Simulation summary

1. rhombohedral Zn₃MoO₆ (No. 146): r2SCAN E_form -1.73 eV atom⁻¹
2. rhombohedral ScGaO (No. 148): r2SCAN E_form -2.29 eV atom⁻¹
3. orthorhombic Eu₂Y₂Se₅ (No. 63): r2SCAN E_form -2.25 eV atom⁻¹
4. triclinic ZnSnSiO₅ (No. 2): r2SCAN+rVV10 E_form -2.27 eV atom⁻¹
5. HfNiAs2 (Pbam): r2SCAN+rVV10 E_form -0.76 eV atom⁻¹
6. orthorhombic MgSnO (No. 47): r2SCAN+rVV10 E_form -1.96 eV atom⁻¹
7. hexagonal ZrMoN₂ (No. 194): r2SCAN E_form -0.94 eV atom⁻¹
8. monoclinic Ni₂Sc₂Te₅ (No. 8): r2SCAN+rVV10 E_form -0.83 eV atom⁻¹
9. monoclinic Zr₂W₃B₃ (No. 12): r2SCAN E_form -0.52 eV atom⁻¹
10. orthorhombic SrMn₃HfN₅ (No. 59): r2SCAN E_form -0.97 eV atom⁻¹
11. hexagonal La₂In₃N₅ (No. 194): r2SCAN E_form -0.51 eV atom⁻¹
12. orthorhombic CaZn₂CoTe₄ (No. 31): r2SCAN E_form -0.64 eV atom⁻¹
13. orthorhombic BeGe₂P₂ (No. 16): r2SCAN+rVV10 E_form -0.24 eV atom⁻¹
14. monoclinic AlHTe (No. 14): r2SCAN+rVV10 E_form -0.32 eV atom⁻¹
15. zinc-blende indium arsenide (No. 216): r2SCAN E_form -0.39 eV atom⁻¹; vs expt.: formation enthalpy = -59.99 kJ/mol (298 K, tin solution calorimetry)
16. LuScCr4Si4 (P4/mmm): PBEsol E_form -0.46 eV atom⁻¹
17. PdInF5 (C2221): r2SCAN E_form -2.19 eV atom⁻¹
18. monoclinic MgSnSe (No. 8): r2SCAN+rVV10 E_form -0.93 eV atom⁻¹
19. monoclinic Ag₃GaSiO₅ (No. 9): r2SCAN E_form -1.45 eV atom⁻¹
20. cubic Nb₃Fe₃H (No. 227): r2SCAN E_form -0.07 eV atom⁻¹
21. orthorhombic WReCo₄B₂ (No. 38): r2SCAN E_form -0.14 eV atom⁻¹
22. trigonal FrK₂As (No. 164): r2SCAN E_form -0.42 eV atom⁻¹
23. Ni9Ge (R-3m): r2SCAN E_form -0.08 eV atom⁻¹
24. Ni2CrO5 (I41/amd): r2SCAN+U E_form -1.41 eV atom⁻¹